First-principles data

formula & space group & case & method & remark & result & measured \\
\hline
CaPb₂Te₃ & P3̄m1 & - & r²SCAN+SOC & - & hole mass (harmonic mean over directions) 0.120 m_e & - \\
Mn₂GeI₆ & P3̄1m & - & LDA+U & not the ground state & magnetic moment 1.1 μB/atom & - \\
BaOsO3 & Pm-3m & neutral Os vacancy, 35-atom cell, from the pure elements & r2SCAN & doubtful & formation energy -1.5 eV & - \\
V₆Mo & C2/m & (1 0 0) facet, 13.3 Å thick film & r²SCAN+SOC & - & density of states within about 0.2 eV of the Fermi level 1.375 states/eV per atom & - \\
La₃Ni₃Ge₂ & Cmcm & - & r2SCAN & - & formation energy -0.6 eV/atom & - \\
AuSnAs & P3m1 & (112̄0) facet, 5.9 Å thick film & optB88-vdW & - & density of states within about 0.2 eV of the Fermi level 0.289 states/eV per atom & - \\
Zr₅TaGe₄ & P4/m & neutral zirconium vacancy (4-fold site), 30-atom supercell & LAK & - & density of states within about 0.4 eV of the Fermi level 0.530 states/eV per atom & - \\
Mg7Au & Fm-3m & Cd substituting for Mg (next to 12 Mg), 1 in 56 & HSE06 & - & substitution energy -0.5 eV & - \\
FeCoNi₄ & Pmm2 & - & PBEsol & - & density of states within about 0.4 eV of the Fermi level 1.124 states/eV per atom; spin polarisation near the Fermi level -55.50 %; largest spin moment on one atom 2.643 μB & - \\
Pt4Pd5Zn & Pmmm & (110) surface, 9.0 Å film & HISS & - & work function 5.4 eV & - \\
tetragonal YC₂ & - & lutetium atom occupying an yttrium lattice site, 1/8 substitution & r²SCAN+SOC & - & density of states within about 0.4 eV of the Fermi level 0.247 states/eV per atom & - \\
SrCaCuGe2Si & Fmmm & - & r2SCAN & - & lattice constant a 8.276 Å; lattice constant b 9.020 Å; lattice constant c 14.30 Å & - \\
cubic MgO₂ & - & lead atom occupying a magnesium lattice site, 1/16 substitution & MACE-MPA-0 (machine-learned potential) & - & substitution energy 3.5 eV & - \\
Ti₂CrZn & P4/mmm & - & PBEsol & - & lowest optical phonon at the zone centre (negative if imaginary) 164.1 cm⁻¹ & - \\
CdZnGe2As4 & I-4 & - & PBEsol & - & volume 24 Å³/atom & - \\
ordered In₀.₆Al₀.₄P₀.₆Sb₀.₄ & R3m & (112̄0) facet, 4.2 Å thick film & AM05 & doubtful: it includes the strain energy of another functional's geometry & surface energy 0.4 J/m2 & - \\
Ag₂Cu₇ & Immm & (1 1 0) facet, 8.4 Å thick film & r2SCAN & - & mean distance to the nearest neighbour 2.499 Å; distance between the film's outermost nuclei 6.566 Å; shortest distance between two atoms 2.444 Å & - \\
Te₂Se & R3m & bismuth atom occupying a selenium lattice site, 1/16 substitution & r²SCAN+rVV10 & doubtful: it includes the strain energy of another functional's geometry & substitution energy 0.7 eV & - \\
WMo2Ru3 & P-6m2 & (11-20) surface, 5.5 Å film & r2SCAN & - & density of states within about 0.2 eV of the Fermi level 0.988 states/eV per atom & - \\
RhPd & P3m1 & (112̄0) facet, 6.8 Å thick film & rev-vdW-DF2 & doubtful & density of states within about 0.2 eV of the Fermi level 1.859 states/eV per atom & - \\
PbHgZn₂Te₄ & Pmm2 & neutral interstitial lead, 32-atom supercell & CAM-B3LYP & - & calculated widest gap near the Fermi level 3.530 eV; calculated gap between filled and empty levels 3.530 eV & - \\
Fe₅Ir & Cmmm & (0 1 0) facet, 13.0 Å thick film & PBEsol & - & magnetic moment 2.3 μB/atom & - \\
TiAg₂ & P6/mmm & (101̄1) facet, 8.9 Å thick film & HISS & - & work function 4.1 eV & - \\
1T-PtS₂ & - & - & PET-MAD-S 1.6+D3(BJ) (machine-learned potential) & - & volume 19 Å³/atom & volume 18.26 Å³/atom (diffraction) \\